Formula  Symmetry  Case  Method  Remark  Result  experimental value
rock-salt TlBr  -  -  AM05  -  calculated smallest direct gap 2.203 eV  TlBr (CsCl structure, Pm-3m): smallest direct gap 3.02 eV (4.2 K, X6+ to X6-)
MgGaAlO4  R3m  on the lattice of MgInAlO4  DD-PBE0  -  calculated smallest direct gap 4.730 eV  -
NaCl-type MgTe  -  at 2 GPa  QSGW  -  calculated smallest direct gap 3.804 eV  MgTe (zincblende, F-43m) at ambient pressure: band gap 3.4 eV (direct, low temperature)
tetragonal Fr2RbH3  I4/mmm  (100) plane strained biaxially by -2%  SG4  -  calculated smallest direct gap 1.911 eV  -
1T-HfSe2  P-3m1  (0001) plane strained biaxially by -0.75%  HSE06+D3(BJ)  -  calculated smallest direct gap 2.209 eV  unstrained HfSe2 (1T, P-3m1): smallest direct gap 2.02 eV (reflectivity)
monoclinic HgBr3  C2  -  MS-PBEl  doubtful: it relaxed to a cell whose proportions differ from the given one's by over 8%  calculated smallest direct gap 2.351 eV  -
trigonal InGaSe2  P3m1  +4.5% shear, axes [11-20] and [0001]  r²SCAN+rVV10  -  calculated smallest direct gap 0.860 eV  -
SrAu2Te2  I4/mmm  -  HSE  -  calculated smallest direct gap 0.405 eV  -
YWN3  P21/m  -  B3PW91  -  calculated smallest direct gap 2.712 eV  -
tetragonal ScGa2AlN4  P-42m  -  HSE  -  calculated smallest direct gap 4.138 eV  -
orthorhombic AgSbTe2  Pnma  -  HSE  -  calculated smallest direct gap 1.374 eV  -
Si  C2/m  -  HISS  -  calculated smallest direct gap 1.377 eV  Si (Fd-3m): smallest direct gap 3.48 eV
monoclinic SrBi2O4  C2/m  (100) plane strained biaxially by -0.75%  rVV10  -  calculated smallest direct gap 2.469 eV  -
rhombohedral AlN  R3m  uniaxially strained by -1.6% along [0001]  vdW-DF-cx  -  calculated smallest direct gap 4.165 eV  AlN (F-43m): smallest direct gap 5.93 eV (film, spectroscopic ellipsometry)
rhombohedral Ag2CaSnCl6  R3  -  vdW-DF3-opt2  -  calculated smallest direct gap 2.928 eV  -
triclinic InAsSSe3  P1  -  r²SCAN0  -  calculated smallest direct gap 3.610 eV  -
Ba3S2Se  P-3m1  -  GGA-PBEsol  -  calculated smallest direct gap 2.055 eV  -
tetragonal MgCd4O5  I4/m  (100) plane strained biaxially by +1%  HSE  -  calculated smallest direct gap 2.534 eV; energy relative to the unstrained cell 1.584 meV/atom; mean in-plane stress, positive in tension 2.012 GPa  -
Mg2Zn2SnGeO8  C2/m  -  MS0  -  calculated smallest direct gap 2.751 eV  -
rhombohedral Pb3GeS4  R-3m  -  BEEF-vdW  -  calculated smallest direct gap 0.568 eV  -
orthorhombic CdZnS2  Pmn21  same cell size and shape as CdZnSe2  GGA-PBEsol  -  calculated smallest direct gap 1.022 eV  -
orthorhombic Ca2MgPAs  Cmc21  (010) plane strained biaxially by +0.8%  DD-PBE0  -  calculated smallest direct gap 2.275 eV  -
trigonal Mg2ZnS3  P-3m1  same cell size and shape as Mg2ZnSe3  HSE  -  calculated smallest direct gap 2.902 eV  -
Sc2CuAgSn2S6  Cm  +1% uniaxial strain along [100]  LDA+U  -  calculated smallest direct gap 1.208 eV  -